{"compound": "SrSnP₂Se₆", "space_group": "#4", "method": "r2SCAN", "ρ [g/cm³]": 4.53, "energy relative to competing phases [meV/atom]": 11, "E_coh per atom [eV atom⁻¹]": 3.41}
{"compound": "MoO3", "space_group": "Cm", "system": "no spin", "experiment": "MoO3 (Pnma): volume = 12.68 Å³/atom (diffraction)", "method": "r²SCAN+U", "cell volume per atom [Å3/atom]": 14}
{"compound": "LaNiGeN", "space_group": "#129", "method": "r2SCAN", "calculated VBM–CBM gap [eV]": 0.0}
{"compound": "Lu₂NiHfO₆", "space_group": "#14", "method": "r²SCAN+U", "cell volume per atom [Å3/atom]": 12}
{"compound": "VWC2", "space_group": "R-3m", "method": "r2SCAN", "ΔEf [eV atom⁻¹]": -0.2}
{"compound": "VF₄ (vanadium tetrafluoride)", "space_group": "#14", "method": "r²SCAN+U+rVV10", "largest atom-resolved magnetic moment [Bohr magnetons]": 0.75, "saturation magnetization [T]": 0.00, "E(lowest non-FM order) − E(FM) [meV per magnetic atom]": -6}
{"compound": "WBeB₂", "space_group": "#62", "method": "r2SCAN", "magnetic moment per atom [μ_B/atom]": 0.0}
{"compound": "CoIrGa", "space_group": "#123", "method": "PBEsol", "cell volume per atom [Å3/atom]": 13}